Task: estimate the r2SCAN result for LaIrAl4Si2 [P4/mmm].
Answer: density of states at the Fermi level with spin-orbit coupling 0.28 per eV per atom and E_coh with spin-orbit coupling 4.95 eV/atom

Q: What does r2SCAN+rVV10 give for RbLuCuSe3 [No. 63]?
A: The ωp is 1.93 eV, the vF,rms is 2.29 ×10⁵ m/s, the bulk resistivity × electron mean free path is 33.9 ×10⁻¹⁶ Ω m², the smallest intraband plasma frequency is 0.97 eV, the ωp,max is 2.50 eV and the resistivity × MFP along the best axis is 20.4 ×10⁻¹⁶ Ω m².

Experimentally, InTe (I4/mcm) has a Debye temperature of 169 K (single crystal, calorimetric, T^3 term of the specific heat).
Q: What does r2SCAN+rVV10 give for InTe [P63/mmc]?
A: The B/G is 1.73, the longitudinal elastic wave velocity (vl) is 2.68 km s⁻¹, the vt is 1.53 km s⁻¹, the average acoustic velocity is 1.70 km s⁻¹, the characteristic Debye temperature Θ is 154 K and the minimum lattice thermal conductivity κ_min is 0.29 W m⁻¹ K⁻¹.

Task: estimate the r2SCAN+rVV10 result for CaIn2Bi2 [Cmcm].
Answer: reflectivity (450 nm) 67 %, reflectivity (550 nm) 71 %, reflectivity (633 nm) 73 % and reflectivity (650 nm) 72 %

Task: estimate the r2SCAN+rVV10 result for CsDyMgTe3 [No. 63].
Answer: formation energy per atom -1.46 eV/atom

Q: What does r2SCAN give for CaCrH5 [No. 62]?
A: The n-type DOS effective mass is 6.7 m₀, the 300 K effective density of conduction-band states NC is 4.3e+20 cm^-3, the energy separation to the next conduction band of the same spin is 0.00 eV, the mh* is 1.6 m₀, the density of states effective mass of holes is 1.7 m₀ and the effective density of states at the valence band edge at 300 K is 5.4e+19 cm^-3.

Task: estimate the r2SCAN result for Y5RuIn4 [No. 123].
Answer: density of states at the Fermi energy 0.45 per eV per atom

Q: What does r2SCAN+rVV10 give for C12H19Cl3O3Si2 [No. 2]?
A: The electron effective mass is 6.30 m₀.

Task: estimate the r2SCAN result for FeNi2PtN [No. 123].
Answer: ⟨q_Bader⟩(Fe) 1.06 e, ⟨q_Bader⟩(Ni) 0.55 e, ⟨q_Bader⟩(Pt) -0.84 e and ⟨q_Bader⟩(N) -1.31 e

Task: estimate the r2SCAN result for Ga2SnF8 [No. 164].
Answer: ⟨q_Bader⟩(Ga) 2.19 e, ⟨q_Bader⟩(Sn) 1.75 e and ⟨q_Bader⟩(F) -0.77 e

Q: What does r2SCAN + spin-orbit coupling give for CaV2Ga4 [No. 139]?
A: The magneto-crystalline anisotropy energy density K_MCA is -0.14 MJ/m³ and the magnetocrystalline anisotropy energy is -0.053 meV per magnetic atom.

Q: What does r2SCAN give for CeZnSbO [No. 129]?
A: The ωp is 0.29 eV, the vF,rms is 1.73 ×10⁵ m/s, the smallest intraband plasma frequency is 0.10 eV, the ωp,max is 0.34 eV and the spin polarization of the current is 49 %.

Q: What does r2SCAN give for Zr3Zn4Al2 [No. 12]?
A: The interband imaginary permittivity ε″ at 3 eV is 12 and the interband imaginary permittivity ε″ at 5 eV is 12.

Q: What does r2SCAN give for Sc2Zn3In3 [No. 6]?
A: The formation energy per atom is -0.31 eV/atom.

Task: estimate the r2SCAN+rVV10 result for CuInTiTe3 [P21/m].
Answer: In NQCC (absolute value) 95.7 MHz, highest-frequency In NQR line 15.7 MHz, Vzz(Ti) -1.93 ×10²¹ V/m², (Vxx − Vyy)/Vzz at the Ti site 0.30, Ti NQCC (absolute value) 11.5 MHz and highest-frequency Ti NQR line 2.44 MHz

Task: estimate the r2SCAN result for SrMg2Au2Ga2 [No. 166].
Answer: width of the hyperbolic region 0.00 eV and mean interband ε″ (800–2500 nm) 27

Task: estimate the r2SCAN result for BaPt2 [No. 191].
Answer: CIE L* 74, CIELAB a* 1, colour coordinate b* -2 and C* value in CIELAB color space 2

Q: What does r2SCAN give for Ca2RhVO6 [No. 14]?
A: The ⟨q_Bader⟩(Ca) is 1.61 e, the ⟨q_Bader⟩(Rh) is 1.45 e, the ⟨q_Bader⟩(V) is 2.32 e and the ⟨q_Bader⟩(O) is -1.16 e.

Q: What does r2SCAN give for Sc6Ag5Zn [No. 65]?
A: The interband imaginary permittivity ε″ at 3 eV is 8.2 and the interband imaginary permittivity ε″ at 5 eV is 6.7.

Q: What does r2SCAN give for Ti2CTe [No. 160]?
A: The tellurium 5p occupation number per atom is 4.4 and the occupied Te 5p band centre relative to EF is -4.37 eV.

Q: What does HSE06 give for Rb4AgCl6 [No. 128]?
A: The largest absolute integrated magnetization in any Ag atomic sphere is 0.40 Bohr magnetons and the largest absolute integrated magnetization in any Cl atomic sphere is 0.14 Bohr magnetons.

Q: What does r2SCAN give for Rh4Zn3Sb [No. 139]?
A: The density of states at the Fermi level with spin-orbit coupling is 0.18 per eV per atom.

Q: What does r2SCAN give for CaLaPdGe2 [No. 12]?
A: The bulk modulus B is 69 GPa.

Q: What does r2SCAN + spin-orbit coupling give for Zn2MoO4(SeO3) [No. 4]?
A: The r²SCAN bandgap including SOC is 4.15 eV.

Task: estimate the r2SCAN+rVV10 result for C5H4N2O5Pb [No. 14].
Answer: hole effective mass along the b axis 3.2 m₀, hole band mass in a direction inclined at 5° to [001] 5.6 m₀ and mh* (5° from a*) 8.0 m₀

Q: What does r2SCAN give for CaLaSi3 [No. 63]?
A: The volume is 22.4 A^3/atom.

Q: What does r2SCAN+rVV10 give for SrAs2 [No. 62]?
A: The closest As–As contact distance is 2.52 Å and the dNN(Sr–As) is 3.21 Å.

Q: What does r2SCAN shifted to the HSE06 gap give for CsKNi(CN)4 [No. 15]?
A: The photon energy at which the direct absorption coefficient reaches 1 μm⁻¹ is 5.20 eV, the calculated excess of the optical onset over the energy gap is 0.02 eV, the photon energy at which the direct absorption coefficient reaches 10 μm⁻¹ is 5.20 eV, the direct optical absorption coefficient α at λ = 589 nm is 0.00 per μm and the limiting efficiency of a 0.5-micrometre-thick solar cell based on the direct absorption spectrum is 0.0 %.

Q: What does r2SCAN give for Y2PtZn2 [No. 12]?
A: The absorption cross section per particle volume (C_abs/V) for a small sphere immersed in water, 400 to 700 nm is 25 μm²/μm³ and the absorption cross section per particle volume (C_abs/V) for a small sphere immersed in water, 700 to 1350 nm is 5.5 μm²/μm³.

Task: estimate the r2SCAN result for CaAu2ZnGa2 [No. 164].
Answer: bulk modulus B 78 GPa

Task: estimate the r2SCAN result for Rb2ZnSn [No. 63].
Answer: electron effective mass me* along the a direction 0.60 m₀, electron effective mass along c 0.91 m₀ and effective mass of electrons along the crystallographic b axis 1.2 m₀

Q: What does r2SCAN give for BaAg5Al2 [No. 71]?
A: The unscreened Drude plasma energy is 5.10 eV, the minimum unscreened plasma energy over polarizations is 3.68 eV, the lowest plasmon energy ħω_pl is 8.06 eV, the plasmonic FOM (−Re ε/Im ε) at 633 nm is 1.5, the solar absorptance at zero transmittance is 25 % and the daylight transmittance of a 10 nm film is 40 %.